First-principles data

Task: estimate the DFT (r2SCAN) result for Hg3Se2Cl2 (I213, cubic).
Answer: computed lowest direct bandgap 2.31 eV
Measurements on it find a band gap of 3.2 eV.

Task: estimate the hybrid DFT (HSE06) result for ScAlCO (R-3m).
Answer: computed lowest direct bandgap 2.42 eV

Q: What does hybrid DFT (HSE06) give for TiNF (R-3m, rhombohedral)?
A: The computed lowest direct bandgap is 2.95 eV.

Q: What does hybrid DFT (HSE06) give for PrAlH6 (R-3m, rhombohedral) (remark: 4f levels left out)?
A: The computed lowest direct bandgap is 3.86 eV.

Task: estimate the HSE06+D3 result for ScGaCO (R3m, rhombohedral).
Answer: computed lowest direct bandgap 3.16 eV, ρ 5.08 g/cm³ and energy relative to the most stable decomposition products 421 meV per atom

Task: estimate the hybrid DFT (HSE06) result for CuThNSe (R-3m).
Answer: computed lowest direct bandgap 1.90 eV

Q: What does hybrid DFT (HSE06) give for alpha-SnS?
A: The computed lowest direct bandgap is 1.70 eV.
Experimentally, SnS (Pnma) has a smallest direct gap of 1.3 eV (alpha-SnS, orthorhombic Pnma, single crystal, 300 K, spectroscopic ellipsometry).

Q: What does DFT (r2SCAN) give for Rb2ZrO2S (Cmcm, orthorhombic)?
A: The computed lowest direct bandgap is 3.78 eV.

Q: What does hybrid DFT (HSE06) give for Ba(BrO3)2 (C2/c, monoclinic)?
A: The computed lowest direct bandgap is 6.03 eV.

Task: estimate the hybrid DFT (HSE06) result for Sr3GeO5 (P4/ncc, tetragonal).
Answer: computed lowest direct bandgap 4.63 eV

Task: estimate the vdW-DF-cx result for Ba2(O2)Cl2 (C2/m, monoclinic).
Answer: computed lowest direct bandgap 3.16 eV

Task: estimate the hybrid DFT (HSE06) result for LiBe4AlN4 (P2/m).
Answer: computed lowest direct bandgap 6.07 eV

Q: What does hybrid DFT (HSE06) give for CsH (Pm-3m, cubic)?
A: The computed lowest direct bandgap is 3.65 eV.
Experimentally, CsH (Fm-3m) has a band gap of 4.4 eV (at zero pressure).

Q: What does hybrid DFT (HSE06) give for CsSrF3 (Pm-3m)?
A: The computed lowest direct bandgap is 8.39 eV.

Q: What does r²SCAN+rVV10 give for RbTl2F3 (C2/c, monoclinic)?
A: The computed lowest direct bandgap is 3.40 eV.

Task: estimate the r²SCAN+rVV10 result for Cu3I2Cl (Pnnm, orthorhombic).
Answer: computed lowest direct bandgap 1.65 eV

Q: What does hybrid DFT (HSE06) give for ZrTiN2Br2 (P2/c)?
A: The computed lowest direct bandgap is 2.18 eV.

Q: What does HSE06+D3 give for MgAl2Se4 (R-3m)?
A: The computed lowest direct bandgap is 2.26 eV, the ρ is 4.08 g/cm³ and the energy relative to the most stable decomposition products is 43 meV per atom.

Task: estimate the hybrid DFT (HSE06) result for CuBr-IV.
Answer: computed lowest direct bandgap 2.54 eV
When CuBr (cubic, F-43m) is measured, the band gap is 2.94 eV (293 K).

Q: What does hybrid DFT (HSE06) give for Na3ScV2O8 (P-3, trigonal)?
A: The computed lowest direct bandgap is 5.07 eV.

Task: estimate the r²SCAN+rVV10 result for LiZn2AlTe4 (Pnma, orthorhombic).
Answer: computed lowest direct bandgap 2.02 eV

Q: What does DFT (r2SCAN) give for Li2PO2N (Aem2, orthorhombic)?
A: The computed lowest direct bandgap is 6.33 eV.

Task: estimate the hybrid DFT (HSE06) result for PbZrSi2O8 (I-4m2).
Answer: computed lowest direct bandgap 2.99 eV

Q: What does hybrid DFT (HSE06) give for TiSnF6 (R-3)?
A: The computed lowest direct bandgap is 3.80 eV.

Task: estimate the HSE06+D3 result for CdAlBr3Cl (P-1, triclinic).
Answer: computed lowest direct bandgap 3.70 eV, ρ 3.85 g/cm³ and energy relative to the most stable decomposition products 24 meV per atom

Task: estimate the r²SCAN+rVV10 result for TaO2F (Pmma, orthorhombic) (no spin).
Answer: computed lowest direct bandgap 3.30 eV
Experiment gives TaO2F (perovskite-type with empty A site, Pm-3m) a band gap of 4.1 eV (powder, diffuse reflectance).

Q: What does hybrid DFT (HSE06) give for matlockite-type BaHBr?
A: The computed lowest direct bandgap is 4.10 eV.

Task: estimate the hybrid DFT (HSE06) result for Cd2SiO4 (Fd-3m).
Answer: computed lowest direct bandgap 2.88 eV

Q: What does HSE06+D3 give for Be2SiAs2I2 (P-4m2, tetragonal)?
A: The computed lowest direct bandgap is 1.77 eV, the ρ is 4.68 g/cm³ and the energy relative to the most stable decomposition products is 21 meV per atom.

Q: What does hybrid DFT (HSE06) give for TlLaOF2 (R-3m)?
A: The computed lowest direct bandgap is 3.45 eV.

Q: What does hybrid DFT (HSE06) give for Ba2ThZrO6 (Fm-3m, cubic)?
A: The computed lowest direct bandgap is 5.35 eV.

Q: What does hybrid DFT (HSE06) give for LiPbBr3 (R3c)?
A: The computed lowest direct bandgap is 4.41 eV.